Ca8CoCu7Sn8 (space group P3m1) was studied in r²SCAN, where its calculated density equals 5.54 g/cm^3, its energy above the convex hull of competing phases equals 53 meV per atom, its atomization energy per atom equals 3.56 eV atom⁻¹ and its electronic density of states at the Fermi level N(EF) equals 0.51 per eV per atom.

zinc-blende InAs (space group F-43m) was studied in HSE06 with spin-orbit coupling, where its calculated band gap equals 0.3 eV. Measurements on it find a band gap of 0.36 eV.

Within r²SCAN, AuLi5O4 (space group C2/m) is found to have an enthalpy of formation of -1.7 eV atom⁻¹.

Within LDA, Re2UB2C (space group Immm) is found to have an inverse absorption coefficient α⁻¹ at 30.4 nm from time-dependent density functional theory of 27.5 nm, an inverse absorption coefficient α⁻¹ at 58.4 nm from time-dependent density functional theory of 6.8 nm, a reflectance at a wavelength of 30.4 nm from time-dependent density functional theory of 1.05 % and a reflectance at a wavelength of 58.4 nm from time-dependent density functional theory of 19.2 %.

Within r²SCAN+D4, SbOF (space group Pca21) is found to have an enthalpy of formation of -1.9 eV atom⁻¹.

Within r²SCAN+rVV10, half-Heusler BiPdCe is found to have a calculated band gap of 0.4 eV.

InLiGe2Se4 (space group C2/m) was studied in r²SCAN+rVV10 (remark: without LO-TO splitting), where its top zone-centre optical mode equals 232 cm⁻¹.

TiRuP2 (space group P-6m2) was studied in r²SCAN, where its net spin moment equals 0.0 Bohr magnetons per atom.

sulvanite-type TaCu3Se4 (space group P-43m) was studied in r²SCAN, where its enthalpy of formation equals -0.6 eV atom⁻¹.

Within r²SCAN+rVV10, CuZrSiP (space group P4/nmm) is found to have a net spin moment of 0.0 Bohr magnetons per atom.

Within r²SCAN, CaSrNH (space group F-43m) is found to have an enthalpy of formation of -0.8 eV atom⁻¹.

Within r²SCAN+rVV10, CuSeCN (space group P63mc) is found to have a lowest zone-center optical phonon frequency of 17 cm⁻¹ and a max. Gamma-point phonon frequency (incl. LO/TO splitting) of 2193 cm⁻¹.

Within r²SCAN, GeNCl (space group Pmmn) is found to have an electronic part of the relative permittivity (εel) of 4.74.

CaZrSi2O7 (space group C2) was studied in r²SCAN, of the electrons alone, at long wavelengths, where its refractive index equals 1.781 and its optical anisotropy Δn equals 0.047. As measured, it has a refractive index of 1.736 (gittinsite, at 589 nm).

Within anisotropic Eliashberg theory in PBEsol, fluorite-type RhH2 is found to have a superconducting transition temperature from anisotropic Eliashberg theory of 0.0 K.

IrP2 (space group Pa-3) was studied in r²SCAN, where its enthalpy of formation equals -0.6 eV atom⁻¹.

Sr3NaN (space group P63/mmc) was studied in phonons alone in r²SCAN, at 300 K, where its electron mean free path λ at room temperature (r2SCAN) equals 16.9 nm.

In2MgSe2S2 (space group R-3m) was studied in r²SCAN+rVV10, where its net spin moment equals 0.0 Bohr magnetons per atom.

PbSnB2O6 (space group R-3) was studied in r²SCAN, averaged at 300 K, where its direction-averaged hole mass equals 2.06 m_e.

Within HSE06, RbTaO3 (space group R3m) is found to have a calculated band gap of 4.0 eV.

SnAuLi (space group P63/mmc) was studied in derived from r²SCAN and from Eliashberg theory (on PBEsol's linear response), where its thermodynamic critical field μ₀H_c(T = 0 K) equals 8 mT.

BiCO3F (space group Amm2) was studied in HSE06, where its mean atomic volume equals 14 Å³/atom.

Bi2PbPo2Te2 (space group R-3m) was studied in PET-MAD, harmonic, on a structure that the potential relaxed and DFT didn't, where its lowest Γ-point optical phonon frequency from a machine-learned potential (negative if imaginary) equals 26 cm⁻¹, its MLIP highest zone-center phonon frequency without the non-analytical correction equals 127 cm⁻¹, its MLIP-predicted frequency of the softest cell-doubling mode (negative for an unstable mode) equals 12 cm⁻¹, its largest imaginary phonon frequency from a machine-learning potential (given as negative, 0 if none) equals 0 cm⁻¹, its upper limit of the phonon spectrum predicted by an ML potential equals 127 cm⁻¹ and its ⟨ωph⟩ (ML potential) equals 70 cm⁻¹.

Within r²SCAN+U+rVV10, MnRb2Br4 (space group I4/mmm) is found to have a minimum energy spacing between the highest and second-highest valence bands near the band edge of 0.15 eV, a smallest principal effective mass of holes of 2.00 m_e, a largest principal effective mass of holes of 4.20 m_e and an energy separation between the highest and second-highest valence bands at the VBM k-point of 0.27 eV.